Calculated properties

Crystal  Space group  Theory  Bulk modulus [GPa]  experiment
Mn3Fe3GaSiB  P-6  DFT-r2SCAN  146  -
Pa$_{2}$Fe$_{3}$Co  P6$_{3}$/mmc  DFT-r2SCAN  128  -
Tl3VSe4  Pnma  DFT-r2SCAN  15  -
zircon-type LuVO4  I41/amd  r2SCAN+U  151  bulk modulus = 147 GPa (powder, high-pressure X-ray diffraction in methanol-ethanol)
TaV$_{2}$O$_{6}$N  Pa-3  DFT-r2SCAN  96  -
SrCaAlVO$_{6}$  F-43m  DFT-r2SCAN  194  -
Cs$_{5}$RbIn$_{2}$Bi$_{2}$As$_{2}$  Cm  r2SCAN+rVV10  14  -
CuIn$_{2}$AlO$_{5}$  P-6m2  DFT-r2SCAN  176  -
Tb$_{3}$ZrS$_{6}$  Pnnm  r2SCAN+rVV10  92  -
GaAl3As4  R3m  DFT-r2SCAN  75  -
RuB2  Pmmn  DFT-r2SCAN  297  bulk modulus = 281 GPa (X-ray diffraction under pressure)
Sc2GeS5  Imm2  DFT-r2SCAN  53  -
Mg$_{2}$TiO$_{3}$  P6$_{3}$/mmc  DFT-r2SCAN  195  -
Sc$_{2}$SiS  R-3m  DFT-r2SCAN  86  -
CaMgN  R-3m  DFT-r2SCAN  66  -
Ti$_{2}$O$_{3}$ (titanium sesquioxide)  Immm  DFT-r2SCAN  194  Ti2O3 (R-3c): bulk modulus = 206 GPa (powder, synchrotron X-ray diffraction in a diamond anvil cell)